Crystal, Symmetry, Case, Method, Remark, Result, lab value
Ta2Ni3Rh, #166, -, DFT-HSE06, "doubtful: the average over energy may be far from the value at the Fermi level itself, and can even change the other way", DOS near E_F (about ±0.2 eV) 0.910 states/eV per atom, -
Ta3NbV4Al4, #25, -, DFT-r2SCAN, -, avg. distance from Nb to its 16 NNs 3.014 Å, -
Na2Ga2Se3Te, #5, lattice fixed to that of Ag2Ga2Se3Te, DFT-HSE06, -, "calculated direct gap E_g,dir 2.988 eV", -
Fe3Co2Pd, #10, -, SCAN+rVV10, -, DOS near E_F (about ±0.4 eV) 0.664 states/eV per atom; spin polarisation near the Fermi level -63.63 %; largest atomic spin magnetic moment 3.077 Bohr magnetons, -
Ga5P2As2Sb, #44, -, DFT-PBEsol, -, effective mass of electrons 0.05 m0, -
SnPbGe3Si3, #6, +0.8% isotropic strain within the (001) plane, WC, -, E_strained − E_unstrained 1.225 meV per atom; average of the two in-plane principal stresses (tension taken as positive) 0.901 GPa, -
Ga2Al2PSb3, Pmm2, -, PET-MAD-S 1.6 (machine-learned potential), -, "lowest zone-centre optic mode frequency (negative when imaginary) 58.34 cm^-1; average lattice thermal conductivity at room temperature 18.63 W/(m·K); isotopically pure lattice thermal conductivity κ_pure at room temperature, averaged over x, y and z 18.97 W/(m·K)", -
CaYAgGa, F-43m, -, DFT-r2SCAN, -, ΔH_f -0.47 eV atom⁻¹, -
ScSb3SeTe5, #160, -, vdW-DF2, -, ΔH_f -0.43 eV atom⁻¹, -
YPtAuAg, #119, uniaxial strain ∥ [001]: +1%, DFT-r2SCAN, -, cell length a 4.201 Å; c 8.501 Å; crystallographic density D_x 13.03 g/cm³; mean nearest-neighbour distance 2.971 Å; shortest Ag–neighbor distance in the first coordination shell 2.971 Å; maximum distance from Ag to its first-shell neighbors 2.988 Å, -
Sr2CuO4, I4/mmm, -, DFT-HSE06, -, calculated VBM–CBM gap 0.00 eV, -
Cs2AgBiBr6 double perovskite, -, -, DFT-HSE06, -, "calculated direct gap E_g,dir 3.264 eV", "Cs2AgBiBr6 (Fm-3m): smallest direct gap = 2.5 eV (film, optical absorption)"
zinc blende HgS, -, "+3% (001) biaxial strain, out-of-plane dimension fixed", WC, "doubtful: the pseudopotential, basis or grid may have caused an error", lowest zone-centre optic mode frequency (negative when imaginary) 179.4 cm^-1, -
PdPtBr6, #148, -, DFT-PBEsol, -, average volume per atom 24.3 Å³ per atom, -
SnTe, #166, lattice fixed to that of PtTe, r2SCAN+SOC, -, calculated VBM–CBM gap 0.00 eV, "unstrained SnTe (NaCl type, Fm-3m): band gap = 0.18 eV (300 K)"
CsRbSe, #216, -, DFT-PBEsol, -, "lowest zone-centre optic mode frequency (negative when imaginary) 66.87 cm^-1; one-third of the trace of the high-frequency dielectric tensor 3.540; n_avg (long-wavelength limit, mean over directions) 1.881; birefringence Δn (n_e − n_o) 0.000", -
GeO, #44, pressurized to 4 GPa, r2SCAN+rVV10, -, cell length a 2.940 Å; unit-cell edge length b 11.81 Å; c 3.733 Å; crystallographic density D_x 4.543 g/cm³; mean nearest-neighbour distance 1.931 Å; shortest O–neighbor distance in the first coordination shell 1.931 Å, -
L12 AuCu3, #221, -, SCAN, -, ΔH_f -0.10 eV atom⁻¹, "formation enthalpy = -28.45 kJ/mol, or -0.07372 eV/atom (quoted from Orr)"
Mo2Zn, #164, -, DFT-r2SCAN, -, "DOS near E_F (about ±0.2 eV) 0.339 states/eV per atom; average band velocity magnitude at E_F 6.142 10⁵ m/s; ħω_p (directional average) 5.054 eV; ω_p (basal plane) 5.335 eV; bare c-axis plasma frequency ω_p,c 4.439 eV; direction-averaged resistivity scaling figure of merit (ρ_0λ) 13.53 10⁻¹⁶ Ω m²", -
Cs5HBr4, #87, -, DFT-PBEsol, -, effective mass of electrons 0.65 m0, -
Zr2AlN, R-3m, -, RPA@r2SCAN, -, ΔH_f -1.11 eV atom⁻¹, -
Zr4Ta4Se3S, I4mm, on the lattice of Ti4Ta4Se3S, r2SCAN+D3(BJ), without LO-TO splitting, maximum zone-center phonon frequency (no LO-TO splitting) 407 cm^-1, -
CaCo2Ge2, I4/mmm, -, DFT-HSE06, -, lowest zone-centre optic mode frequency (negative when imaginary) 164.1 cm^-1, -
Zr3SSe5, #156, +1% isotropic strain within the (0001) plane, r2SCAN+D3(BJ), -, cell length a 3.806 Å; c 18.26 Å; crystallographic density D_x 5.077 g/cm³; mean nearest-neighbour distance 2.669 Å; shortest Zr–neighbor distance in the first coordination shell 2.577 Å; maximum distance from Zr to its first-shell neighbors 2.709 Å, -
HfPtPd2, #139, -, DFT-HSE06, -, average volume per atom 16.0 Å³ per atom, -
Pb3Sn2SeTe4, R-3m, -0.8% biaxial strain in the (11-20) plane, optB88-vdW, -, calculated VBM–CBM gap 0.33 eV, -
Zr2WGe2Si4, #21, -, PET-MAD-S 1.6 (machine-learned potential), -, average volume per atom 15.8 Å³ per atom, -
WSi, P213, -, DFT-r2SCAN, -, average volume per atom 14.4 Å³ per atom, -
MoTi4C5, #87, -, DFT-HSE06, -, DOS near E_F (about ±0.2 eV) 0.229 states/eV per atom, -
Ni3Ge, P63/mmc, -, DFT-PBEsol, -, phonon contribution to the basal-plane electrical resistivity at room temperature 21.20 μΩ-cm; c-axis resistivity due to electron-phonon scattering at room temperature 6.737 μΩ-cm; λ_e-ph 0.193; mean free path l_e of conduction electrons at room temperature 10.57 nm, -
BaTiP2O8, #164, -, DD-PBE0, -, "calculated direct gap E_g,dir 5.313 eV", -
CoNi7, Fm-3m, on the lattice of CoIr7, DFT-r2SCAN, -, mean nearest-neighbour distance 2.702 Å; average nearest-neighbor distance at the 12-coordinate Ni site 2.702 Å, -